Computed values

According to rev-vdW-DF2, the (0001) surface of alpha-Ga2O3 (R-3c) (11.2 Å film) has an IP of 7.14 eV.

According to PBE+D3(BJ), the (100) surface plane of Al1 Ga2 N3 (Imm2) (4.7 Å film) has an IP of 5.32 eV.

According to GGA-PBEsol, the (110) surface plane of Al1 As3 Ga1 In1 (C2221) (16.5 Å film) has an IP of 4.73 eV.

At the HSE level, an atomically thin sheet of O10 Pd1 Pt1 Te4 (P-1) (2 layers) shows an IP of 5.39 eV.

At the MS2 level, the (11-20) surface plane of wurtzite SiGe (5.9 Å film, hydrogen-capped) shows an IP of 5.35 eV.

At the r²SCAN level, the (11-20) surface plane of Al1 Ga1 P2 (P3m1) (5.8 Å film) shows an IP of 5.98 eV.

At the r²SCAN level, the (110) surface plane of tetragonal silicon disulfide (I-42d) (9.7 Å film) shows an IP of 7.01 eV.

At the GGA-PBE level, the (101) surface of PtS (P42/mmc) (12.1 Å film) shows an IP of 5.27 eV.

According to PBE+D3(BJ), the (101) surface plane of bismuth oxyselenide (I4/mmm) (3.7 Å film) has an IP of 5.13 eV. In experiments on Bi2O2Se (I4/mmm), the ionisation energy is 5.1 eV (n-type, valence band level).

At the GGA-PBE level, the (001) surface plane of As1 Co2 S2 Sb1 (P21) (17.2 Å film) shows an IP of 4.81 eV.

At the GGA-PBEsol level, As_Se in a sheet of gallium selenide (1 in 18) shows an IP of 5.51 eV.

According to GGA-PBE, the (10-10) surface plane of hexagonal lithium zinc antimonide (7.7 Å film) has an IP of 4.03 eV.

At the HSE level, a sheet of Sb2Te3 (R-3m) (3 layers) shows an IP of 4.74 eV.

At the PBE+D3(BJ) level, an atomically thin sheet of Bi4 Sb2 Te9 (Cm) (2 layers) (remark: doubtful) shows an IP of 4.84 eV.

At the GGA-PBE level, the (10-10) surface plane of wurtzite silicon carbide (8.0 Å film, hydrogen-capped) shows an IP of 4.98 eV.

According to GGA-PBEsol, the (100) surface plane of hafnium oxide (Pca21) (7.8 Å film) has an IP of 7.24 eV.

At the WC level, the (110) surface of ZnTe (F-43m) (6.5 Å film) shows an IP of 5.29 eV. Experimentally, it has an ionisation energy of 5.76 eV ((110) face).

At the HSEsol level, an atomically thin sheet of Bi1 Sb1 Te3 (R3m) (1 layer) (remark: doubtful) shows an IP of 5.56 eV.

At the PBE+D3(BJ) level, an atomically thin sheet of Mo1 S4 W1 (Cm) (2 layers) (remark: doubtful) shows an IP of 5.26 eV.

According to optB88-vdW, an atomically thin sheet of platinum disulfide has an IP of 6.59 eV.

According to PBE+D3(BJ), a sheet of HfSSe (P3m1) (1 layer) has an IP of 5.73 eV.

At the r²SCAN level, the (110) surface plane of alpha-cesium chloride (Pm-3m) (14.1 Å film) shows an IP of 5.68 eV. As measured, CsCl (Pm-3m) has an ionisation energy of 7.71 eV (photoelectric threshold).

At the r2SCAN+D3(BJ) level, a sheet of GeSSe (P3m1) (3 layers) (remark: doubtful: the smearing may have much effect on the result) shows an IP of 5.59 eV.

According to GGA-PBE, the (010) surface plane of magnesium orthostannate (Pbam) (14.7 Å film) has an IP of 6.83 eV.

According to PBEsol+D3(BJ), the (100) surface plane of In2 S2 Se1 (C2) (14.8 Å film) has an IP of 5.93 eV.

At the GGA-PBEsol level, a (11-20) film of InGaSb2 (about 9 Å thick) shows an IP of 4.78 eV.

According to GGA-PBEsol, the (10-10) surface of Pb2CdS2Se (P-3m1) (3.6 Å film) has an IP of 4.50 eV.

At the r²SCAN level, the (11-20) surface of Ge3Si (P3m1) (11.8 Å film, hydrogen-capped) shows an IP of 4.56 eV.

According to GGA-PBEsol, the (001) surface plane of lacunar spinel V4GaS8 (F-43m) (4.8 Å film) has an IP of 5.24 eV.

According to LDA, the (010) surface plane of Ag1 Te1 Tl1 (Pnma) (7.3 Å film) has an IP of 4.63 eV.

At the GGA-PBE level, the (010) surface plane of lanthanum tantalate (Cmc21) (7.3 Å film) shows an IP of 6.25 eV.

According to PBE+D3(BJ), an atomically thin sheet of 3R-molybdenum diselenide (3 layers) (remark: doubtful) has an IP of 4.85 eV.